With RPBE, we obtain for BN [F-43m] (+1% biaxial strain in the (111) plane) an orientationally averaged effective hole mass (harmonic average) of 0.522 mₑ.

Calculations on Al1 As2 B1 [R3m, rhombohedral] (under biaxial strain of -0.8% in the (0001) plane) with GGA-PBEsol yield a volume per atom of 17.9 A^3/atom.

With PBEsol0, we obtain for B1 Ga1 P2 [P-4m2, tetragonal] (under 3 GPa) a theoretical VBM–CBM gap of 1.59 eV.

With LDA, we obtain for Ca1 Cu5 [P6/mmm, hexagonal] a DOS near EF (about ±0.2 eV) of 0.447 states/eV per atom.

Calculations on ordered Ga0.25Al0.75P0.5As0.5 [P-4m2, tetragonal] with GGA-PBEsol yield a theoretical minimum direct energy gap of 1.385 eV.

With GGA-PBEsol, we obtain for rock-salt zirconium carbide (remark: without LO-TO splitting) a highest optical phonon frequency at Γ of 440 1/cm. Experimentally, ZrC (Fm-3m) has a zone-centre TO phonon of 13 THz (zone-centre optical mode, TO and LO not distinguished).

With GGA-PBEsol, we obtain for rock-salt calcium selenide [Fm-3m, cubic] (under 2 GPa) an average κL at 300 K of 18.85 W m⁻¹ K⁻¹ and a mean κ_lat of the monoisotopic crystal at T = 300 K of 20.63 W m⁻¹ K⁻¹.

With HSE, we obtain for hexagonal delafossite CuYO2 a theoretical VBM–CBM gap of 4.02 eV. Measurements on CuYO2 (phase not stated) find an optical gap of 3.5 eV.

With GGA-PBEsol, we obtain for HfWC [P3m1] a cell parameter a of 3.093 Å, a lattice parameter c of 4.989 Å, a calculated density of 15.04 g/cm³ and a mean nearest-neighbour distance of 2.171 Å.

With GGA-PBEsol, we obtain for O3-NaScO2 [R-3m] (remark: without LO-TO splitting) a highest optical phonon frequency at Γ of 528 1/cm.

With GGA-PBEsol, we obtain for Cu1 In1 Pt2 [P4/mmm, tetragonal] a ΘD (elastic) of 289.6 K.

Calculations on yttrium thiophosphate (YPS4) [I-4, tetragonal] with r²SCAN yield a theoretical minimum direct energy gap of 2.363 eV.

With PET-MAD-S 1.6 (machine-learned potential), we obtain for Pt1 Rh1 Ru2 [P4mm, tetragonal] a shear modulus (VRH average) of 140.1 GPa, a Young's modulus (Voigt–Reuss–Hill average) of 355.9 GPa, a single-crystal elastic constant C11 of 492.6 GPa, a single-crystal elastic constant C12 of 107.8 GPa, a single-crystal elastic constant C13 of 181.7 GPa and a single-crystal elastic constant C33 of 396.2 GPa.

Calculations on hcp rhenium (under biaxial strain of -1.2% in the (0001) plane) with GGA-PBE yield a DOS near EF (about ±0.2 eV) of 0.769 states/eV per atom, a total energy per atom referenced to zero strain of 10.25 meV/atom and a mean biaxial stress (tension positive) of -9.811 GPa.

Calculations on ZrTaCu2 [P-6m2] with GGA-PBEsol yield a single-crystal elastic constant C33 of 233.0 GPa, a single-crystal elastic constant C44 of 45.36 GPa, an isotropically averaged Drude plasma energy of 4.312 eV, a Drude plasma frequency for light polarized in the basal plane of 4.397 eV, a free-carrier plasma energy in the c direction of 4.137 eV and a product of resistivity and electron mean free path, averaged over directions of 13.81 10⁻¹⁶ Ω m².

With optB88-vdW, we obtain for Au1 Ga1 Li2 [F-43m, cubic] a DOS near EF (about ±0.2 eV) of 0.305 states/eV per atom and an average vF of 10.11 10⁵ m/s.

With PBE+SOC, we obtain for scandium monosulfide (ScS) [Fm-3m, cubic] (fixed ScSe cell) a DOS near EF (about ±0.2 eV) of 0.687 states/eV per atom and an average vF of 5.872 10⁵ m/s.

Calculations on ZB gallium arsenide with GGA-PBEsol yield a cell parameter a of 5.664 Å, a calculated density of 5.288 g/cm³ and a mean nearest-neighbour distance of 2.452 Å. As measured, it has a = 5.653 Å (zincblende, 300 K) and a density of 5.32 g/cm³ (zincblende, 300 K).

Calculations on zinc-blende InP [F-43m] (-0.75% uniaxial strain along [001]) with GGA-PBEsol yield a volume per atom of 25.3 A^3/atom. When unstrained InP (F-43m) is measured, the volume is 25.41 Å³/atom (diffraction).

Calculations on cubic perovskite barium stannate (under 5 GPa) with r2SCAN+D3(BJ) yield a me* of 0.21 mₑ. Measurements on BaSnO3 (cubic perovskite, Pm-3m) find an electron mass of 0.19 m_e (film, 1.6e+19 carriers per cm³, at or below this carrier density).

With PET-OMAD-S (machine-learned potential), we obtain for rock-salt potassium iodide a volume per atom of 43.0 A^3/atom. In the lab, KI (Fm-3m) shows a volume of 44.09 Å³/atom (diffraction).

Calculations on ordered Mg0.5Zn0.5Se [R-3m, rhombohedral] (under biaxial strain of +1% in the (0001) plane) with GGA-PBEsol yield a shear modulus (VRH average) of 25.38 GPa, a Young's modulus (Voigt–Reuss–Hill average) of 67.79 GPa, a single-crystal elastic constant C11 of 110.8 GPa, a single-crystal elastic constant C12 of 54.03 GPa and a single-crystal elastic constant C13 of 40.69 GPa.

Calculations on AlB2-type TiB2 [P6/mmm] (at 4.5 GPa) with GGA-PBEsol yield a DOS near EF (about ±0.2 eV) of 0.127 states/eV per atom, an isotropically averaged Drude plasma energy of 3.611 eV, a Drude plasma frequency for light polarized in the basal plane of 3.719 eV, a free-carrier plasma energy in the c direction of 3.386 eV, a product of resistivity and electron mean free path, averaged over directions of 22.92 10⁻¹⁶ Ω m² and a resistivity–mean free path product in the basal plane of 21.04 10⁻¹⁶ Ω m².

Calculations on breithauptite (NiSb) [P63/mmc] with GGA-PBEsol yield a DOS near EF (about ±0.2 eV) of 0.509 states/eV per atom, an average vF of 6.076 10⁵ m/s, an isotropically averaged Drude plasma energy of 6.330 eV, a Drude plasma frequency for light polarized in the basal plane of 6.501 eV, a free-carrier plasma energy in the c direction of 5.973 eV and a product of resistivity and electron mean free path, averaged over directions of 9.807 10⁻¹⁶ Ω m².

Calculations on α-tin (under 6 GPa) with AM05 (remark: without LO-TO splitting) yield a highest optical phonon frequency at Γ of 211 1/cm. When Sn (alpha-Sn, diamond structure, Fd-3m) is measured, the highest zone-centre phonon is 197 cm⁻¹ (film, Raman spectroscopy).

Calculations on PtCoNiAl3 [P4mm] with GGA-PBEsol yield a calculated density of 8.768 g/cm³, a mean nearest-neighbour distance of 2.496 Å, a cell parameter a of 2.839 Å, a lattice parameter c of 9.252 Å and a Pt-site bond length averaged over the 8 nearest neighbours of 2.665 Å.

Calculations on B2 TiRu with AM05 yield a bulk modulus B0 of 234 GPa.

Calculations on Au1 Cu2 In1 [P-3m1, trigonal] with PET-OMAD-S (machine-learned potential) yield a single-crystal elastic constant C44 of 41.81 GPa, a Poisson's ratio (Hill) of 0.401, a longitudinal sound velocity vl (polycrystalline) of 3.542 km s⁻¹, a S-wave velocity of the polycrystalline material of 1.442 km s⁻¹ and a ΘD (elastic) of 194.1 K.

With PET-OMAD-S (machine-learned potential), we obtain for Rb3KCl4 [Pm-3m] a volume per atom of 34.0 A^3/atom.

With GGA-PBEsol, we obtain for ordered NaInSe0.5S1.5 [Cm, monoclinic] a calculated density of 4.356 g/cm³, a mean nearest-neighbour distance of 2.703 Å, a cell parameter a of 13.61 Å, a b-axis lattice constant of 3.845 Å, a lattice parameter c of 6.657 Å and a lattice angle β of the conventional cell of 99.38 deg.

Calculations on ordered W0.5Mo0.5 [P4/nmm, tetragonal] with LDA yield a volume per atom of 15.2 A^3/atom.

With GGA-PBEsol, we obtain for MoPt [Pmma] a formation enthalpy of -0.36 eV per atom.